Simulation summary

La4O5Se (space group P-3m1) | DFT-PBE | mass density: 6.35 g/cm^3 | energy above the convex hull of competing phases: 21 meV atom⁻¹ | atomisation energy per atom: 6.75 eV/atom
MgAl3GeS5 (space group P-3m1) | DFT-r2SCAN | average volume per atom: 21.6 A^3/atom
PbMnF6 (space group R-3m) | r²SCAN+U | mass density: 6.14 g/cm^3
mercury aluminum sulfide HgAl2S4 (space group I-4) | DFT-r2SCAN | net magnetization: 0.00 Bohr magnetons per atom
potassium cobalt sulfide K2CoS2 (space group Ibam) | r²SCAN+rVV10 | net magnetization: 0.00 Bohr magnetons per atom
Cs2AgCoI6 (space group Fm-3m), no spin | DFT-r2SCAN | mass density: 5.35 g/cm^3 | atomisation energy per atom: 2.45 eV/atom
intermetallic HfIr5Be2 (space group P4/mmm) | DFT-r2SCAN | mass density: 18.38 g/cm^3 | energy above the convex hull of competing phases: 38 meV atom⁻¹ | atomisation energy per atom: 6.87 eV/atom | DOS at the Fermi level: 0.55 per eV per atom
copper manganese vanadium oxide CuMnVO6 (space group P3) | DFT-r2SCAN | net magnetization: 0.11 Bohr magnetons per atom
intermetallic La2Ni3Ir (space group R-3m) | DFT-r2SCAN | formation energy: -0.42 eV/atom
europium iridium boride EuIr4B4 (space group P42/n) | DFT-r2SCAN | average volume per atom: 12.9 A^3/atom [lab value: volume = 12.84 Å³/atom (diffraction)]
WOBr4 (tungsten oxytetrabromide) (space group I4) | r²SCAN+rVV10 | net magnetization: 0.00 Bohr magnetons per atom
barium gallium aluminum telluride BaGaAlTe4 (space group P4/nbm) | r²SCAN+rVV10 | modulus of rigidity (G): 16 GPa | tensile modulus: 39 GPa
Li3Ni4Zn5Ga4 (space group P-43m) | DFT-r2SCAN | formation energy: -0.28 eV/atom
L12 trinickel aluminide | BEEF-vdW | largest atom-resolved magnetic moment: 0.29 μ_B | J_s: 0.19 T | abs((N_↑ − N_↓)/(N_↑ + N_↓)) at E_F: 67 % | min(E_non-FM) − E_FM: 10 meV per magnetic atom [lab value: ordered moment = 0.075 μB (cubic Cu3Au type (L1_2), for Ni, magnetisation), saturation moment per atom = 0.0575 μB (L12)]
K2CoMnS4 (space group F222) | DFT-r2SCAN | net magnetization: 0.00 Bohr magnetons per atom
calcium samarium aluminum oxide CaSmAlO4 (space group I4mm) | r²SCAN+rVV10 (remark: 4f levels left out) | computed band gap: 3.76 eV
LaHBr2 (space group P63/mmc) | r²SCAN+rVV10 | mass density: 4.91 g/cm^3 | energy above the convex hull of competing phases: -43 meV atom⁻¹ | atomisation energy per atom: 4.22 eV/atom
intermetallic YScPt2 (space group Pmn21), pair: Sc Y | a learned potential | lowest energy to swap two atoms with a machine-learned force field (MLFF-optimized cells, not reoptimized by DFT): 0.26 eV | MLIP energy of the most stable alternative ordering relative to the crystal (smallest cells, or any cell if clearly below the crystal, relaxed with the MLIP but not DFT): 14 meV atom⁻¹
Y2CdTe4 (space group Imma) | r²SCAN+rVV10 | mass density: 5.82 g/cm^3 | energy above the convex hull of competing phases: 87 meV atom⁻¹ | atomisation energy per atom: 4.13 eV/atom
SnIF (space group Pnma) | r²SCAN+rVV10 | mass density: 5.43 g/cm^3 | energy above the convex hull of competing phases: 24 meV atom⁻¹ | atomisation energy per atom: 3.40 eV/atom
praseodymium nickel titanium oxide Pr2NiTiO6 (space group P21/c) | DFT-r2SCAN (remark: 4f moments left out) | net magnetization: 0.00 Bohr magnetons per atom
La4Mn2PdRhO12 (space group P-1) | r²SCAN+U | mass density: 7.11 g/cm^3
intermetallic MnPd2 (space group Pnma) | DFT-PBE | net magnetization: 0.00 Bohr magnetons per atom
sodium antimonide NaSb (space group P21/c) | DFT-HSE06 | computed band gap: 0.90 eV [lab value: band gap = 0.8 eV (monoclinic, approximate)]
L21 SmCu2In | DFT-PBEsol | energy to promote an f electron to empty band states (Hubbard-I limit): 5.1 eV
GdAsO4 (gadolinium arsenate) (space group Cmcm) | DFT-PBE | average volume per atom: 15.6 A^3/atom
GdNiSn (space group Pnma) | DFT-r2SCAN | modulus of rigidity (G): 43 GPa | tensile modulus: 112 GPa
LiPdH3 (space group Pm-3m) | DFT-r2SCAN | average volume per atom: 8.4 A^3/atom
LiCoPO4 (lithium cobalt phosphate) (space group P21) | r²SCAN+U (remark: the magnetic order is undecided) | net magnetization: 0.43 Bohr magnetons per atom [lab value: LiCoPO4 (olivine, orthorhombic, Pnma): saturation moment per atom = 0.5143 μB (along b, pulsed-field magnetization)]
cubic perovskite lithium barium fluoride | DFT-r2SCAN | average volume per atom: 12.6 A^3/atom
potassium ruthenium nitride K2RuN2 (space group I4/mmm) | DFT-PBE | largest atom-resolved magnetic moment: 0.39 μ_B | J_s: 0.00 T | abs((N_↑ − N_↓)/(N_↑ + N_↓)) at E_F: 0.0 % | min(E_non-FM) − E_FM: -5 meV per magnetic atom
iron rhodium antimonide FeRhSb4 (space group P2/m) | DFT-r2SCAN | average volume per atom: 22.0 A^3/atom